Calculated properties

At the r2SCAN+D3(BJ) level, Sb2Te3 in P21/m, monoclinic shows an average volume per atom of 34.7 A^3/atom. In experiments on Sb2Te3 (R-3m), the volume is 31.24 Å³/atom (diffraction). According to PBEsol+U, cubic perovskite AgNiF3 in Pm-3m, cubic has a net spin moment of 0.00 μB/atom. At the r2SCAN+D3(BJ) level, C3H20N4O10 in Fmm2, orthorhombic (at 2 GPa) (remark: without LO-TO splitting) shows an ω_max(Γ) of 3535 cm-1. At the rVV10 level, C10H6Br2AuI4N2 in P-1 (remark: doubtful: the average over energy may be far from the value at the Fermi level itself, and can even change the other way) shows an electronic DOS in a window of about ±0.4 eV centered on the Fermi energy of 0.113 states/eV per atom. At the MACE-MPA-0 (machine-learned potential) level, Ru7Co in P-6m2 shows an average volume per atom of 13.6 A^3/atom. According to WC, CrCu5As in P4/mmm, tetragonal (remark: not the ground state) has a net spin moment of 0.55 μB/atom. According to optB88-vdW, Mg2ZnHgSSe3 in Pm, monoclinic (at 1 GPa) has a hole effective mass (harmonic mean over directions) of 0.305 mₑ. According to HLE17, In3Ga2P2As3 in Imm2, orthorhombic has a calculated energy gap of 0.37 eV. At the hybrid DFT (HSE06) level, GaCuS2 in R-3m shows a calculated E_g (direct) of 2.543 eV and a hole effective mass (harmonic mean over directions) of 0.573 mₑ. As measured, GaCuS2 (chalcopyrite, I-42d) has a band gap of 2.38 eV (298 K). As measured, GaCuS2 (I-42d) has a hole mass of 0.69 m_e (single crystal, Hall-effect analysis). At the DFT (PBEsol) level, Cd2SnSiAs4 in I-42m, tetragonal shows an average volume per atom of 25.7 A^3/atom. According to r2SCAN+D3(BJ), TiMo3SSe7 in Pm has a formation enthalpy of -0.85 eV atom⁻¹. At the r2SCAN+D4 level, MgZn3Se4 in P3m1, trigonal shows a hole effective mass (harmonic mean over directions) of 0.381 mₑ. According to DFT (LDA), Si5CSn4 in R3m, rhombohedral (at 3 GPa) has an electronic DOS in a window of about ±0.2 eV centered on the Fermi energy of 0.083 states/eV per atom. At the MACE-MPA-0 (machine-learned potential) level, MoPt2Cu in I4/mmm, tetragonal (remark: without LO-TO splitting) shows an ω_max(Γ) of 202 cm-1. At the DFT (PBEsol) level, Pd3Pt3NiSn in Amm2 shows a formation enthalpy of -0.22 eV atom⁻¹. At the hybrid DFT (HSE06) level, ScTiNi in P-62m shows a calculated energy gap of 0.00 eV. At the hybrid DFT (HSE06) level, Pd3In in Pm-3m (+0.8% uniaxial strain along [111]) shows a calculated energy gap of 0.00 eV. According to DFT (r2SCAN), Mg3CoO4 in Cmmm, orthorhombic (remark: doubtful: the run may have ended in a false, metastable or unconverged electronic or spin state) has an electron effective mass m* of 1.70 mₑ. At the MS-B86bl level, In2AlSe4 in I-4, tetragonal shows an electronic DOS in a window of about ±0.2 eV centered on the Fermi energy of 0.341 states/eV per atom. At the DFT (PBEsol) level, CaAg2GeSSe3 in P1, triclinic shows an average volume per atom of 23.3 A^3/atom. At the MACE-MPA-0 (machine-learned potential) level, V5RhIn2 in P-4m2, tetragonal shows an elastic modulus C44 of 26.05 GPa, a Voigt-Reuss-Hill Poisson ratio ν_VRH of 0.360, a longitudinal wave velocity of the polycrystalline aggregate of 4.778 km/s, a transverse acoustic velocity v_T in polycrystalline form of 2.237 km/s and a Θ_D (elastic) of 302.1 K. At the MACE-MPA-0 (machine-learned potential) level, Sr4ZnCdSn4O2S12 in P-4 (on the lattice of Sr4ZnCdGe4O2S12) shows a Voigt–Reuss–Hill shear modulus of 22.56 GPa, a VRH-averaged elastic modulus E of 59.06 GPa, an elastic modulus C11 of 81.29 GPa, an elastic modulus C12 of 39.38 GPa, an elastic modulus C13 of 32.20 GPa and an elastic modulus C33 of 93.73 GPa. At the hybrid DFT (HSE06) level, In5AlP5Bi in P3m1 shows an electronic DOS in a window of about ±0.4 eV centered on the Fermi energy of 0.085 states/eV per atom. At the DFT (LDA) level, Ca8Ir in Fm-3m, cubic (remark: doubtful) shows an electronic DOS in a window of about ±0.2 eV centered on the Fermi energy of 0.716 states/eV per atom.